[r2SCAN] CoPt8 (I4/mmm): cell parameter a = 8.307 Å, c-axis lattice parameter = 3.898 Å, density = 20.00 g/cm³, mean distance to the closest neighbouring atom = 2.717 Å, distance from platinum to the closest atom in its first coordination shell = 2.699 Å, distance from Pt to its farthest first-shell neighbor = 2.842 Å
[r2SCAN] AuCu4Zr (F-43m), -1.6% biaxial strain in the (111) plane: cell parameter a = 6.877 Å, density = 11.08 g/cm³, mean distance to the closest neighbouring atom = 2.550 Å, distance from copper to the closest atom in its first coordination shell = 2.401 Å, distance from Cu to its farthest first-shell neighbor = 2.463 Å, out-of-plane strain normal to (111) = 1.321 %
[HSE06] beta-beryllia, -1% uniaxial strain along [110]: cell parameter a = 4.578 Å, c-axis lattice parameter = 2.683 Å, density = 2.954 g/cm³, mean distance to the closest neighbouring atom = 1.611 Å, distance from beryllium to the closest atom in its first coordination shell = 1.608 Å, distance from Be to its farthest first-shell neighbor = 1.661 Å; vs experiment: unstrained BeO (rutile, P42/mnm): density 2.69 g/cm³ (high-temperature form, above about 2050 C); unstrained BeO (β, P42/mnm): a = 4.75, c = 2.74 Å (high-temperature phase, prepared at 2100 C, X-ray diffraction)
[r2SCAN] Al3BaMg (F222): cell parameter a = 6.533 Å, lattice parameter b = 6.535 Å, c-axis lattice parameter = 11.81 Å, density = 3.196 g/cm³, mean distance to the closest neighbouring atom = 2.912 Å, average distance between Mg and its 4 nearest neighbours = 2.811 Å
[r2SCAN] Au2InAlS2Se2 (C2), -1% biaxial strain in the (010) plane: cell parameter a = 8.080 Å, density = 6.361 g/cm³, mean distance to the closest neighbouring atom = 2.360 Å, out-of-plane strain normal to (010) = 1.209 %
[HSE06+D3] Bi2STeCl2 (P3m1): cell parameter a = 4.135 Å, c-axis lattice parameter = 12.62 Å, density = 5.761 g/cm³, mean distance to the closest neighbouring atom = 2.871 Å
[r2SCAN] Al3GaPAsSb2 (Amm2): cell parameter a = 4.150 Å, lattice parameter b = 8.293 Å, c-axis lattice parameter = 11.75 Å, density = 4.106 g/cm³, mean distance to the closest neighbouring atom = 2.490 Å
[r2SCAN] InNb3 (Cmmm): cell parameter a = 3.472 Å, lattice parameter b = 4.624 Å, c-axis lattice parameter = 9.409 Å, density = 8.651 g/cm³, mean distance to the closest neighbouring atom = 2.876 Å
[PBEsol] AsIn5N2PSb (Cm): cell parameter a = 21.22 Å, lattice parameter b = 3.907 Å, c-axis lattice parameter = 5.633 Å, density = 6.111 g/cm³, mean distance to the closest neighbouring atom = 2.351 Å, interaxial angle β in the conventional cell = 105.1 degrees
[r2SCAN] sodium azide (NaN3) (C2/m): cell parameter a = 6.125 Å, lattice parameter b = 3.651 Å, c-axis lattice parameter = 5.200 Å, density = 1.929 g/cm³, mean distance to the closest neighbouring atom = 1.492 Å, average distance between Na and its 6 nearest neighbours = 2.491 Å; vs experiment: a = 6.211, b = 3.658, c = 5.323 Å (on the paper's own axes); NaN3 (R-3m): density 1.8 g/cm³
[r2SCAN] ordered Sc0.25Al0.75N (Pm): cell parameter a = 5.044 Å, lattice parameter b = 3.202 Å, c-axis lattice parameter = 5.611 Å, density = 3.333 g/cm³, mean distance to the closest neighbouring atom = 1.902 Å, interaxial angle β in the conventional cell = 90.34 degrees
[r2SCAN] La2O6PtZn (R-3): cell parameter a = 5.708 Å, c-axis lattice parameter = 13.31 Å, density = 8.414 g/cm³, mean distance to the closest neighbouring atom = 2.097 Å
[r2SCAN] Ca5Se4Te (I4/m), -1% biaxial strain in the (001) plane: cell parameter a = 9.429 Å, c-axis lattice parameter = 6.064 Å, density = 3.966 g/cm³, mean distance to the closest neighbouring atom = 2.920 Å, distance from tellurium to the closest atom in its first coordination shell = 3.032 Å, distance from Te to its farthest first-shell neighbor = 3.088 Å
[r2SCAN] AuBiCsK (Ama2): cell parameter a = 7.238 Å, lattice parameter b = 7.890 Å, c-axis lattice parameter = 11.38 Å, density = 5.907 g/cm³, mean distance to the closest neighbouring atom = 3.157 Å
[PBEsol] AgIn (P21/m): cell parameter a = 3.386 Å, lattice parameter b = 4.526 Å, c-axis lattice parameter = 5.552 Å, density = 9.103 g/cm³, mean distance to the closest neighbouring atom = 2.823 Å, interaxial angle β in the conventional cell = 107.3 degrees
[r2SCAN] HfPtRuSb2Ti (Cc), +0.8% uniaxial strain along [010]: cell parameter a = 8.805 Å, lattice parameter b = 8.893 Å, c-axis lattice parameter = 7.597 Å, density = 10.47 g/cm³, mean distance to the closest neighbouring atom = 2.662 Å, distance from titanium to the closest atom in its first coordination shell = 2.635 Å
[r2SCAN] Cu2InO4Sc (P-3m1): cell parameter a = 3.260 Å, c-axis lattice parameter = 11.46 Å, density = 5.524 g/cm³, mean distance to the closest neighbouring atom = 1.904 Å
[r2SCAN+D3(BJ)] Ga3In3SSe5 (Cm): cell parameter a = 16.79 Å, lattice parameter b = 3.846 Å, c-axis lattice parameter = 12.05 Å, density = 5.086 g/cm³, mean distance to the closest neighbouring atom = 2.487 Å, interaxial angle β in the conventional cell = 124.6 degrees
[r2SCAN] Mo2N5Nb2Ti (P3m1): cell parameter a = 2.906 Å, c-axis lattice parameter = 14.10 Å, density = 7.982 g/cm³, mean distance to the closest neighbouring atom = 2.175 Å
[HSE06] AgGaMgS3 (Cm): cell parameter a = 3.875 Å, lattice parameter b = 5.775 Å, c-axis lattice parameter = 6.869 Å, density = 3.726 g/cm³, mean distance to the closest neighbouring atom = 2.344 Å, average distance between S and its 4 nearest neighbours = 2.438 Å
[r2SCAN] CsLuTe2 (R-3m): cell parameter a = 4.464 Å, c-axis lattice parameter = 26.68 Å, density = 6.093 g/cm³, mean distance to the closest neighbouring atom = 3.247 Å
[r2SCAN] MoPtRhRu (Pmmm): cell parameter a = 3.776 Å, lattice parameter b = 3.841 Å, c-axis lattice parameter = 3.959 Å, density = 14.31 g/cm³, mean distance to the closest neighbouring atom = 2.693 Å
[HSE06] NaPRb2 (P63/mmc), +1.5% biaxial strain in the (0001) plane: cell parameter a = 5.374 Å, c-axis lattice parameter = 11.09 Å, density = 2.692 g/cm³, mean distance to the closest neighbouring atom = 3.343 Å, distance from rubidium to the closest atom in its first coordination shell = 3.583 Å, distance from Rb to its farthest first-shell neighbor = 3.754 Å
[r2SCAN] ordered In0.8Ga0.2As (Imm2): cell parameter a = 4.253 Å, lattice parameter b = 21.30 Å, c-axis lattice parameter = 6.023 Å, density = 5.501 g/cm³, mean distance to the closest neighbouring atom = 2.569 Å
[r2SCAN] Y2SeS (R3m): cell parameter a = 3.908 Å, c-axis lattice parameter = 20.62 Å, density = 5.277 g/cm³, mean distance to the closest neighbouring atom = 2.771 Å, average distance between Y and its 6 nearest neighbours = 2.840 Å
[r2SCAN] AlCuSTe (Cc): cell parameter a = 8.002 Å, lattice parameter b = 8.001 Å, c-axis lattice parameter = 6.829 Å, density = 4.624 g/cm³, mean distance to the closest neighbouring atom = 2.371 Å, interaxial angle β in the conventional cell = 124.7 degrees
[r2SCAN] Sn2GeSiO8 (Cmmm): cell parameter a = 6.346 Å, lattice parameter b = 6.480 Å, c-axis lattice parameter = 6.004 Å, density = 6.269 g/cm³, mean distance to the closest neighbouring atom = 1.860 Å
[r2SCAN] MnFeB2 (Amm2), +1.5% biaxial strain in the (001) plane: cell parameter a = 2.972 Å, lattice parameter b = 3.007 Å, c-axis lattice parameter = 7.609 Å, density = 6.468 g/cm³, mean distance to the closest neighbouring atom = 1.988 Å, distance from iron to the closest atom in its first coordination shell = 2.190 Å
[r2SCAN] CrSi2-type tantalum digermanide, at 10 GPa: cell parameter a = 4.870 Å, c-axis lattice parameter = 6.649 Å, density = 11.90 g/cm³, mean distance to the closest neighbouring atom = 2.617 Å; vs experiment: TaGe2 (CrSi2 type, P6222) at ambient pressure: a = 4.958, c = 6.751 Å, density 11.28 g/cm³ (pycnometric)
[r2SCAN] ordered In0.5Ga0.5N (I-42d), -1% biaxial strain in the (001) plane: cell parameter a = 4.729 Å, c-axis lattice parameter = 9.499 Å, density = 6.645 g/cm³, mean distance to the closest neighbouring atom = 2.006 Å, distance from gallium to the closest atom in its first coordination shell = 1.957 Å, distance from Ga to its farthest first-shell neighbor = 1.957 Å
[HSE06] OS2Sr3 (P-3m1): cell parameter a = 4.049 Å, c-axis lattice parameter = 10.04 Å, density = 3.997 g/cm³, mean distance to the closest neighbouring atom = 2.841 Å
[HSE06] Al2PAsO8 (Cmmm): cell parameter a = 5.881 Å, lattice parameter b = 6.271 Å, c-axis lattice parameter = 5.489 Å, density = 4.722 g/cm³, mean distance to the closest neighbouring atom = 1.747 Å, distance from phosphorus to the closest atom in its first coordination shell = 1.687 Å